First-principles data

When Nb2NiSi2 in P4/mbm, tetragonal is calculated with DFT-PBEsol, the average volume per atom is 14 Å^3/atom.
We ran DFT-r2SCAN on La2Au3Ga in Pmm2, orthorhombic and found that its average volume per atom is 24 Å^3/atom.
In the lab, Se (R-3) at ambient pressure shows a volume of 27.51 Å³/atom (diffraction). We ran DFT (LDA) on cyclohexaselenium (Se) (at 6 GPa) and found that its average volume per atom is 21 Å^3/atom.
When NbPtCu2 in P4/mmm is calculated with SCAN, the average volume per atom is 14 Å^3/atom.
Measurements on In2Ge2O7 (C2/m) find a volume of 12.73 Å³/atom (300 K, diffraction). When In2Ge2O7 in Fd-3m is calculated with DFT-r2SCAN, the average volume per atom is 10 Å^3/atom.
Experimentally, HgSe (F-43m) has a volume of 27.98 Å³/atom (diffraction). When HgSe in R3m, rhombohedral is calculated with optB88-vdW, the average volume per atom is 31 Å^3/atom.
We ran PBEsol+U on Mg2CdZnTe4 in P-42m, tetragonal and found that its average volume per atom is 32 Å^3/atom.
As measured, unstrained Pt3In (Pm-3m) has a volume of 15.86 Å³/atom (diffraction). When L12 Pt3In in Pm-3m (+1.5% uniaxial strain along [111]) is calculated with SCAN+rVV10, the average volume per atom is 16 Å^3/atom.
We ran vdW-DF3-opt1 on BePbZn2S4 in I-42m, tetragonal and found that its average volume per atom is 20 Å^3/atom.
When CoTe5 in P2/m, monoclinic (at 1 GPa) is calculated with BEEF-vdW, the average volume per atom is 29 Å^3/atom.
As measured, Ti2Pd (I4/mmm) has a volume of 16.00 Å³/atom (diffraction). We ran DFT-HSE06 on MoSi2-type Ti2Pd in I4/mmm, tetragonal and found that its average volume per atom is 16 Å^3/atom.
When CdHg3Se3Te in Cm, monoclinic is calculated with DFT-PBEsol, the average volume per atom is 30 Å^3/atom.
When LiCd2InS4 in I-42m, tetragonal is calculated with DFT-HSE06, the average volume per atom is 24 Å^3/atom.
We ran DFT-r2SCAN on NaCdIrH6 in F-43m, cubic (at 7.5 GPa) and found that its average volume per atom is 8 Å^3/atom.
We ran DFT-HSE06 on LuNbSi in P4/nmm and found that its average volume per atom is 20 Å^3/atom.
We ran DFT-r2SCAN on ZrTi2Pd3Zn6 in Imm2, orthorhombic and found that its average volume per atom is 15 Å^3/atom.